Simulation summary

DFT (PBEsol) gives trigonal Sn2TiGa3N2 in P3m1, No. 156 (remark: without LO-TO splitting) a highest zone-center phonon of 749 cm⁻¹.

DFT (PBEsol) predicts that CdSiO3 in P21/c (+1% uniaxial strain along [010]) (remark: without LO-TO splitting) has a highest zone-center phonon of 1088 cm⁻¹.

r2SCAN meta-GGA predicts that tetragonal CdMnSc2C in P4/mmm, No. 123 (remark: not the ground state; doubtful; without LO-TO splitting) has a highest zone-center phonon of 695 cm⁻¹.

GFN1-xTB (tight binding) predicts that trigonal AlGa4InN6 in P3, No. 143 (remark: without LO-TO splitting) has a highest zone-center phonon of 522 cm⁻¹.

DFT (PBEsol) gives orthorhombic CuCr2N in Pmmn, No. 59 (remark: without LO-TO splitting) a highest zone-center phonon of 685 cm⁻¹.

PET-MAD-S 1.6 (machine-learned potential) predicts that Hf2AuAl in I4/mmm (remark: without LO-TO splitting) has a highest zone-center phonon of 325 cm⁻¹.

r2SCAN meta-GGA gives rhombohedral GaTiCl6 in R-3, No. 148 (remark: without LO-TO splitting) a highest zone-center phonon of 281 cm⁻¹.

PET-OMat-S (machine-learned potential) predicts that tetragonal NiPd4 in I4/mmm, No. 139 (remark: without LO-TO splitting) has a highest zone-center phonon of 230 cm⁻¹.

PET-OMat-S (machine-learned potential) predicts that rhombohedral Ga2InBAs4 in R3m, No. 160 (remark: without LO-TO splitting) has a highest zone-center phonon of 598 cm⁻¹.

HSE06 hybrid DFT predicts that trigonal Bi4TiZr3 in P3m1, No. 156 (remark: without LO-TO splitting) has a highest zone-center phonon of 219 cm⁻¹.

Experimentally, ZrB12 (Fm-3m) has a highest zone-centre phonon of 1090 cm⁻¹ (single crystal, polarised Raman scattering). DFT (PBEsol) predicts that ZrB12 in Fm-3m (remark: without LO-TO splitting) has a highest zone-center phonon of 1101 cm⁻¹.

rev-vdW-DF2 gives orthorhombic LiO2Br in Cmcm, No. 63 (remark: without LO-TO splitting) a highest zone-center phonon of 678 cm⁻¹.

SevenNet-0 (machine-learned potential) gives Ga5Al3N4Sb4 in R3m (remark: without LO-TO splitting) a highest zone-center phonon of 572 cm⁻¹.

PET-OMat-S (machine-learned potential) gives orthorhombic GaIn3P4 in Amm2, No. 38 (biaxially strained by +1.5% in the (001) plane) (remark: without LO-TO splitting) a highest zone-center phonon of 318 cm⁻¹.

DFT (PBEsol) predicts that LuAsSb in P4/nmm (remark: without LO-TO splitting) has a highest zone-center phonon of 156 cm⁻¹.

DFT (PBEsol) predicts that Li2MgGeTe4 in I-4 (remark: without LO-TO splitting) has a highest zone-center phonon of 342 cm⁻¹.

PET-OMat-S (machine-learned potential) predicts that tetragonal scandium antimonide in P4/mmm, No. 123 (remark: without LO-TO splitting) has a highest zone-center phonon of 169 cm⁻¹.

MACE-MPA-0 (machine-learned potential) gives trigonal La6O6SeS2 in P-31m, No. 162 (remark: without LO-TO splitting) a highest zone-center phonon of 411 cm⁻¹.

MACE-MPA-0 (machine-learned potential) predicts that trigonal GaInAs2 in P3m1, No. 156 (remark: without LO-TO splitting) has a highest zone-center phonon of 234 cm⁻¹.

SevenNet-0 (machine-learned potential) predicts that trigonal Be3Cd3S2Se4 in P3m1, No. 156 (remark: without LO-TO splitting) has a highest zone-center phonon of 573 cm⁻¹.

DFT (PBEsol) gives tetragonal PtPdCaGe2 in I-4m2, No. 119 (remark: without LO-TO splitting) a highest zone-center phonon of 238 cm⁻¹.

PET-OMat-S (machine-learned potential) gives orthorhombic Ni2PdCo3Fe2 in Cmmm, No. 65 (remark: without LO-TO splitting) a highest zone-center phonon of 268 cm⁻¹.

PET-OMAD-S (machine-learned potential) gives orthorhombic Al4Ga2InP7 in Imm2, No. 44 (remark: without LO-TO splitting) a highest zone-center phonon of 466 cm⁻¹.

HSE06 hybrid DFT gives triclinic AuCdF5 in P-1, No. 2 (remark: without LO-TO splitting) a highest zone-center phonon of 610 cm⁻¹.

HSE06 hybrid DFT predicts that tetragonal RhYC in P4_2/mmc, No. 131 (remark: without LO-TO splitting) has a highest zone-center phonon of 813 cm⁻¹.

PET-MAD-S 1.6 (machine-learned potential) predicts that monoclinic C3H9Br2IS in C2/c, No. 15 (remark: without LO-TO splitting) has a highest zone-center phonon of 3139 cm⁻¹.

PET-OMat-S+D3(BJ) (machine-learned potential) predicts that hexagonal In2TeSe in P-6m2, No. 187 (remark: without LO-TO splitting) has a highest zone-center phonon of 210 cm⁻¹.

SevenNet-0 (machine-learned potential) predicts that orthorhombic In6PtNi3La in Amm2, No. 38 (remark: without LO-TO splitting) has a highest zone-center phonon of 177 cm⁻¹.

rVV10 predicts that C28H26N4S4 in P-1 (remark: doubtful: the cell isn't fully relaxed; without LO-TO splitting) has a highest zone-center phonon of 3019 cm⁻¹.

DFT (PBEsol) predicts that rhombohedral TlCdSbS in R3m, No. 160 (remark: without LO-TO splitting) has a highest zone-center phonon of 229 cm⁻¹.

PET-OMAD-S (machine-learned potential) gives orthorhombic Ga4AsTe3 in Cmmm, No. 65 (remark: without LO-TO splitting) a highest zone-center phonon of 178 cm⁻¹.

DFT (PBEsol) predicts that trigonal barium titanium selenide in P3m1, No. 156 (remark: without LO-TO splitting) has a highest zone-center phonon of 295 cm⁻¹.